First-principles data

a (100)-oriented tetragonal YFe₂Si₂ surface (I4/mmm) (5.9 Å slab) was studied in DFT-PBE (remark: doubtful), where its work function Φ equals 4.33 eV.

a (100)-oriented orthorhombic TiMo₂RuN₂ surface (Imm2) (4.2 Å slab) was studied in r2SCAN+rVV10, where its work function Φ equals 3.88 eV.

a (001)-oriented rock-salt indium(III) nitride surface (7.0 Å slab) was studied in DFT-PBE, where its work function Φ equals 4.27 eV.

Within r2SCAN+D3(BJ)-ATM, a (100)-oriented monoclinic Ta₅Nb surface (P2/m) (5.7 Å slab) is found to have a work function Φ of 3.63 eV.

Within DFT-PBE, I_{Te} in a sheet of TiSeTe (1-in-12 replacement) (remark: doubtful) is found to have a work function Φ of 4.74 eV.

A nanosheet of monoclinic PdTa₂S₄Se₂ (Cm) (layer count 2) was studied in PBE+D3(BJ) (remark: doubtful), where its work function Φ equals 5.27 eV.

Within DFT-PBE, a (101)-oriented L10 CoPt surface (13.1 Å slab) is found to have a work function Φ of 5.18 eV.

a (010)-oriented orthorhombic Ta₃CN₂ surface (Amm2) (13.5 Å slab) was studied in WC, where its work function Φ equals 4.37 eV.

Within RPBE, a (010)-oriented slab of TiRe (~9 Å thick ({110} of the parent cubic lattice)) is found to have a work function Φ of 4.11 eV.

Within DFT-PBE, a nanosheet of monoclinic Hf₂TaS₅Se (Cm) (1L) (remark: doubtful) is found to have a work function Φ of 5.10 eV.

Within DFT-PBEsol, a (110)-oriented cubic BeAlB surface (F4̄3m) (7.0 Å slab) is found to have a work function Φ of 4.52 eV.

Within WC, a (101)-oriented tetragonal Re₂B surface (I4/mcm) (8.7 Å slab) is found to have a work function Φ of 4.53 eV.

The (11-20) surface of FeCoPt (P3m1) (5.3 Å film) was studied in DFT-PBEsol, where its work function Φ equals 4.74 eV.

Within DFT-r2SCAN, a sheet of HfSn3Te4S4 is found to have a work function Φ of 5.47 eV.

a (112̄0)-oriented rhombohedral Hf₂Zr₂CN₃ surface (R3m) (4.8 Å slab) was studied in DFT-PBE, where its work function Φ equals 3.35 eV.

Within DFT-HSE06, a nanosheet of W₂SnMoS₆Se₂ (remark: doubtful: this k-mesh is coarse for a metal) is found to have a work function Φ of 5.66 eV.

a (112̄0)-oriented trigonal ZnFeTe₂ surface (P3̄m1) (4.2 Å slab) was studied in DFT-PBE (remark: doubtful), where its work function Φ equals 4.38 eV.

Within DFT (LDA), a (112̄0)-oriented rhombohedral Zr₃NbC₄ surface (R3̄m) (8.2 Å slab) is found to have a work function Φ of 3.44 eV.

Within DFT-r2SCAN, the (100) surface of D023 ZrAl3 (I4/mmm) (4.0 Å film) is found to have a work function Φ of 3.91 eV. In experiments on ZrAl3 (phase not stated), the work function is 3.31 eV (1400 K, approximate).

a (110)-oriented tetragonal chromium monoboride surface (5.1 Å slab) was studied in revPBE (remark: doubtful), where its work function Φ equals 4.86 eV. In the lab, CrB (Cmcm) shows a work function of 3.03 eV (298 K).

Within DFT-PBE, a (001)-oriented elemental silver surface (6.1 Å slab) is found to have a work function Φ of 4.26 eV. As measured, it has a work function of 4.64 eV (fcc, single crystal, (001) face).

Within DFT-PBEsol, a (112̄0)-oriented hexagonal IrCu surface (P6̄m2) (6.6 Å slab) is found to have a work function Φ of 4.84 eV.

Within DFT-r2SCAN, a (010)-oriented orthorhombic ZrTi₂N₃ surface (Immm) (8.7 Å slab) is found to have a work function Φ of 2.44 eV.

The (11-20) surface of CuGa2SiN4 (P-6m2) (4.8 Å film) was studied in DFT-PBE, where its work function Φ equals 5.25 eV.

Within PBE+D3(BJ), a sheet of NbWN2Cl2 (Cm) (2 layers) (remark: doubtful) is found to have a work function Φ of 4.07 eV.

Within DFT-PBE, a (001)-oriented delta′-dititanium nitride surface (11.0 Å slab) is found to have a work function Φ of 3.44 eV.

A sheet of PbSiAs2 (R3m) (2 layers) was studied in PBE+D3(BJ) (remark: doubtful), where its work function Φ equals 3.71 eV.

The (110) surface of rock-salt HfC (Fm-3m) (8.1 Å film) was studied in DFT (LDA), where its work function Φ equals 4.03 eV. Experiment gives HfC (Fm-3m) a work function of 4.63 eV.

A nanosheet of monoclinic NbW₃S₅Se₃ (Cm) (1L) was studied in DFT-PBE (remark: doubtful), where its work function Φ equals 5.45 eV.

A nanosheet of rhombohedral ZnTiSb₂ (R3m) (layer count 4) was studied in PBE+D3(BJ) (remark: doubtful), where its work function Φ equals 4.42 eV.

a (010)-oriented orthorhombic Ta₂NbC₃ surface (Immm) (8.9 Å slab) was studied in DFT-PBE, where its work function Φ equals 3.67 eV.

Within DFT-PBEsol, a (0001)-oriented trigonal Fe₂Ni surface (P3̄m1) (9.7 Å slab) is found to have a work function Φ of 4.09 eV.